Calculated properties

Q: What does HSE03 give for PdAuAl2 [P-3m1, No. 164]?
A: The calculated bandgap energy is 0.00 eV.

Task: estimate the GGA-PBEsol result for U2Ti [P6/mmm].
Answer: calculated bandgap energy 0.00 eV

In the lab, LaScO3 (Pnma) shows a band gap of 6.0 eV (onset of optical conductivity).
Q: What does HISS give for lanthanum scandate (LaScO3) [P2/c, No. 13]?
A: The calculated bandgap energy is 5.57 eV.

When Ga0.2In0.8N (alloy, P63mc) is measured, the band gap is 0.98 eV (film, 10 K, photoluminescence).
Task: estimate the HSE result for In4GaN5 [I-4, No. 82] (-1.2% biaxial strain in the (001) plane).
Answer: calculated bandgap energy 0.90 eV

Task: estimate the r2SCAN+rVV10 result for SnSi4O9 [C2, No. 5] (at 3 GPa).
Answer: calculated bandgap energy 3.58 eV

Measurements on unstrained Ti3C2Si (P63/mmc) find a band gap of 0 eV (a metal, no gap).
Task: estimate the HSEsol result for Ti3C2Si MAX phase (+2% biaxial strain in the (10-10) plane).
Answer: calculated bandgap energy 0.00 eV

Task: estimate the HSE result for SnGe2Te3 [P21/m, No. 11].
Answer: calculated bandgap energy 0.19 eV

Q: What does HSE give for Au4Ni [I4/mmm, No. 139] (on the lattice of Pd4Ni)?
A: The calculated bandgap energy is 0.00 eV.

Task: estimate the HSE12 result for Ta6CrMo5 [Immm, No. 71] (-1.5% biaxial strain in the (010) plane).
Answer: calculated bandgap energy 0.00 eV

Q: What does GGA-PBEsol give for AuNiF6 [R-3, No. 148]?
A: The calculated bandgap energy is 0.00 eV.

Task: estimate the HSEsol result for Cs3RbK2Sb2 [P3m1].
Answer: calculated bandgap energy 0.68 eV

Q: What does revTPSS give for MgLa2CrO6 [R-3, No. 148]?
A: The calculated bandgap energy is 0.00 eV.

Q: What does B1WC give for SrAsH [R3m, No. 160] (+0.75% biaxial strain in the (0001) plane)?
A: The calculated bandgap energy is 1.44 eV.

Task: estimate the r²SCAN result for SrCuZnAs2 [I-4m2, No. 119].
Answer: calculated bandgap energy 0.00 eV

Q: What does HSE06+D3 give for Si2H8N2 [P21/c]?
A: The calculated bandgap energy is 4.07 eV.

When unstrained Cu2GeS3 (Cc) is measured, the band gap is 1.65 eV (powder, 295 K, quantum-efficiency edge).
Q: What does HSE give for copper germanium sulfide (Cu2GeS3) [Imm2, No. 44] (+1.5% biaxial strain in the (001) plane) (remark: doubtful)?
A: The calculated bandgap energy is 0.60 eV.